{"compound": "VCrPt6", "space_group": "P4/mmm", "method": "r2SCAN meta-GGA", "formation enthalpy [eV/atom]": -0.4}
{"compound": "wurtzite BeTe", "method": "PET-MAD-S 1.6 (machine-learned potential)", "C44 [GPa]": 29.93, "Hill-averaged Poisson ratio": 0.226, "isotropic aggregate VP [km s⁻¹]": 4.538, "polycrystalline transverse sound velocity [km s⁻¹]": 2.702, "Debye temperature derived from elastic moduli [K]": 314.3}
{"compound": "C4 Mo1 Si2 Zr1", "space_group": "P3m1, No. 156", "method": "DFT (PBEsol)", "remark": "without LO-TO splitting", "ω_max(Γ) [1/cm]": 792}
{"compound": "Se1 W2", "space_group": "C2/m, No. 12", "method": "r2SCAN meta-GGA", "DOS within ~0.4 eV of EF [states/eV per atom]": 0.550}
{"compound": "B1 Cu2 Pd6", "space_group": "Fm-3m, No. 225", "method": "MACE-MPA-0 (machine-learned potential)", "Voigt–Reuss–Hill shear modulus [GPa]": 46.51, "Young's modulus E in the Hill approximation [GPa]": 125.8, "C11 [GPa]": 190.9, "C12 [GPa]": 118.0, "C44 [GPa]": 54.75, "Hill-averaged Poisson ratio": 0.353}
{"compound": "Ag5 Al1 Pd1", "space_group": "P1, No. 1", "system": "under 16 GPa", "method": "r2SCAN meta-GGA", "computed band-gap energy [eV]": 0.0}
{"compound": "Ge1 Nb1 Ni1", "space_group": "Pnma, No. 62", "system": "biaxial ε∥ = +2%, (001) plane", "method": "r2SCAN meta-GGA", "maximum distance from Nb to its first-shell neighbors [Å]": 3.386, "out-of-plane strain normal to (001) [%]": -1.775}
{"compound": "bcc Sn", "method": "MS0", "DOS within ~0.2 eV of EF [states/eV per atom]": 0.540, "avg. Fermi velocity vF [10⁵ m/s]": 15.90, "energy relative to the diamond cubic phase [meV per atom]": 58.52}
{"compound": "Ba2 Pb1 S3", "space_group": "P-3m1, No. 164", "method": "r2SCAN meta-GGA", "bulk elastic modulus [GPa]": 49}
{"compound": "Mo3Se4Te2", "space_group": "P3m1", "system": "at 3 GPa", "method": "GW (G0W0 from r²SCAN)", "computed minimum vertical band gap [eV]": 1.300}
{"compound": "Ni3CuAl6", "space_group": "P3m1", "system": "+2.25% shear strain between [1-100] and [0001]", "method": "r²SCAN+rVV10", "DOS within ~0.2 eV of EF [states/eV per atom]": 0.223}
{"compound": "Sc5Pt4Li", "space_group": "P4/mmm", "system": "-2.4% biaxial strain in the (001) plane", "method": "r2SCAN meta-GGA", "DOS within ~0.2 eV of EF [states/eV per atom]": 0.720, "mean in-plane normal stress in the tension-positive convention [GPa]": -2.647}
{"compound": "Ru3Cu2", "space_group": "R-3m", "method": "HSE12", "DOS within ~0.2 eV of EF [states/eV per atom]": 0.772}
{"compound": "Ba2TlPCl2", "space_group": "P-6m2", "system": "+4.5% biaxial strain in the (0001) plane", "method": "GW (G0W0 from PBE)", "computed minimum vertical band gap [eV]": 1.175}
{"compound": "C6 N4", "space_group": "P2₁/c, No. 14", "system": "biaxial ε∥ = +1.6%, (010) plane", "method": "r²SCAN+D3(BJ)", "unit-cell parameter a [Å]": 6.964, "cell length b [Å]": 5.895, "lattice parameter c [Å]": 9.533, "density [g cm⁻³]": 1.408, "mean nearest-neighbour (NN) spacing [Å]": 1.201, "minimum distance from C to its nearest neighbors [Å]": 1.158, "experimental value": "C6 N4 (P21/c): b = 6.214 Å (295 K, diffraction, on the paper's own axes)"}
{"compound": "TaTe2", "space_group": "P63/mmc", "method": "vdW-DF3-opt2", "computed band-gap energy [eV]": 0.0, "experimental value": "TaTe2 (C2/m): band gap = 0 eV (metallic, no gap)"}
{"compound": "Ir1 O4 Ru1", "space_group": "Pmn2₁, No. 31", "system": "biaxial ε∥ = +1.2%, (001) plane", "method": "DFT (PBEsol)", "remark": "doubtful: the average over energy may be far from the value at the Fermi level itself, and can even change the other way", "DOS within ~0.4 eV of EF [states/eV per atom]": 0.520}
{"compound": "Ba2 Cu1 In1 O3 S1", "space_group": "P4/nmm, No. 129", "system": "[110], [001] shear strain component = +1.5%", "method": "r2SCAN meta-GGA", "remark": "doubtful: the cells may differ in a second way, such as a distortion that only some of them made, so their differences needn't come from the stated change", "strain energy [meV per atom]": 0.520}
{"compound": "LiLu2NbO6", "space_group": "P21/c", "system": "-0.8% biaxial strain in the (010) plane", "method": "HSE06 hybrid DFT", "remark": "doubtful", "orientationally averaged effective hole mass (harmonic average) [m_e]": 2.958}
{"compound": "CsLaSn2O6", "space_group": "P4/mmm", "method": "DFT (PBEsol)", "mean atomic volume [A^3/atom]": 14}
{"compound": "MgMn5Te6", "space_group": "P3m1", "method": "SevenNet-0 (machine-learned potential)", "mean atomic volume [A^3/atom]": 33}
{"compound": "Br2 I2 Li2 Zn1", "space_group": "P1, No. 1", "system": "uniaxial strain ∥ [010]: +2%", "method": "HSE06 hybrid DFT", "unit-cell parameter a [Å]": 5.903, "cell length b [Å]": 6.186, "lattice parameter c [Å]": 7.381, "density [g cm⁻³]": 3.645, "mean nearest-neighbour (NN) spacing [Å]": 2.528, "minimum distance from Br to its nearest neighbors [Å]": 2.457}
{"compound": "Ag3 La4 Pd1", "space_group": "Pmm2, No. 25", "system": "biaxial ε∥ = -1.5%, (001) plane", "method": "BLYP", "DOS within ~0.2 eV of EF [states/eV per atom]": 1.008}
{"compound": "Hg1 Pb1 S1 Te1", "space_group": "I-4m2, No. 119", "method": "SevenNet-l3i5 (machine-learned potential)", "mean atomic volume [A^3/atom]": 29}
{"compound": "Fe1 I3 Rb1", "space_group": "P6₃/mmc, No. 194", "system": "parallel spins", "method": "r2SCAN meta-GGA", "maximum local spin moment [Bohr magnetons]": 3.372}
{"compound": "H1 Hf1 I1 Te1", "space_group": "R3m, No. 160", "system": "[1-100], [0001] shear strain component = +2.25%", "method": "r²SCAN+D3(BJ)", "computed band-gap energy [eV]": 1.7}
{"compound": "Cu2ZnSnS3Se", "space_group": "Cc", "system": "+3% biaxial strain in the (001) plane, other dimensions held", "method": "r2SCAN meta-GGA", "DOS within ~0.4 eV of EF [states/eV per atom]": 0.316, "strain energy [meV per atom]": 15.87, "mean in-plane normal stress in the tension-positive convention [GPa]": 3.923}
{"compound": "C18H8N4Se2", "space_group": "C2/m", "system": "at 1 GPa", "method": "r²SCAN+D3(BJ)", "mean atomic volume [A^3/atom]": 10}
{"compound": "Zn3Sn5", "space_group": "Pmmm", "method": "r²SCAN+rVV10", "remark": "doubtful", "DOS within ~0.2 eV of EF [states/eV per atom]": 0.386}
{"compound": "Au4 V1", "space_group": "C2/m, No. 12", "system": "[010], [100] shear strain component = +3.6%", "method": "HSE06 hybrid DFT", "remark": "doubtful: the result may have an error that comes from the set-up or the analysis", "maximum local spin moment [Bohr magnetons]": 2.552, "experimental value": "unstrained Au4 V1 (I4/m): ordered moment = 1 μB (for V, pulsed-field magnetization)"}
{"compound": "LiLu2RuO6", "space_group": "C2/m", "method": "AK13", "net magnetic moment μ [μB per atom]": 0.3}
{"compound": "BaPd3Ni2", "space_group": "P6/mmm", "method": "r2SCAN meta-GGA", "remark": "without LO-TO splitting", "ω_max(Γ) [1/cm]": 253}